DFT results

| crystal | space group | case | theory | volume [Å³/atom] | lab value |
|---|---|---|---|---|---|
| Cr2Mo4O9 | P-3c1 | - | r2SCAN+U | 11.2 | - |
| Cu2RuO4 | Imm2 | - | DFT-r2SCAN | 10.6 | - |
| TiNbFe4Sn2 | P4/mmm, No. 123 | - | DFT-PBEsol | 13.7 | - |
| SrAl3Ge2 | P2/m, No. 10 | - | DFT-r2SCAN | 22.2 | - |
| Rb7Mn2I11 | C2 | - | r2SCAN+U+rVV10 | 46.5 | - |
| MgPt3O4 | Cmmm, No. 65 | - | DFT-r2SCAN | 12.7 | - |
| Sn2GeO6 | P21/c | - | r2SCAN+rVV10 | 11.0 | - |
| TiSi2N4 | P21/m, No. 11 | - | DFT-r2SCAN | 11.5 | - |
| magnesium metagermanate | C2/m, No. 12 | - | DFT-r2SCAN | 10.4 | MgGeO3 (C2/c): volume = 10.88 Å³/atom (293 K, diffraction) |
| MgGeO2 | Pca21 | no spin | DFT-r2SCAN | 14.8 | - |
| ThVO4 | I41/amd, No. 141 | - | r2SCANh | 14.5 | - |
| Ti5Fe3C | P4/mmm, No. 123 | - | DFT-r2SCAN | 13.1 | - |
| Rh2WO6 | P321, No. 150 | - | r2SCANh | 10.6 | - |
| Li3MnAl2NbO7 | P3m1, No. 156 | - | r2SCAN+U | 9.0 | - |
| CuInAlTe4 | Pmma, No. 51 | - | r2SCAN+rVV10 | 31.1 | - |
| Ba2PF | P21/c, No. 14 | - | DFT-r2SCAN | 29.4 | - |
| SrFe5P3 | Cmcm, No. 63 | - | DFT-r2SCAN | 14.5 | - |
| La7Zr5Os3O28 | R-3m, No. 166 | - | DFT-r2SCAN | 14.1 | - |
| Ca2Au2O3 | Cmcm | - | DFT-r2SCAN | 16.2 | - |
| HfSiF8 | P21, No. 4 | - | r2SCAN+rVV10 | 13.4 | - |
| ZnGe4(NH3)2S9 | I212121, No. 24 | - | DFT-HSE06 | 46.5 | - |
| La2ZnZrO6 | P21/c, No. 14 | - | r2SCAN+rVV10 | 13.2 | - |
| TiTa2FeCoGeC3 | P4mm, No. 99 | - | DFT-PBEsol | 11.0 | - |
| Sr5O3 | P-3, No. 147 | - | DFT-r2SCAN | 26.4 | - |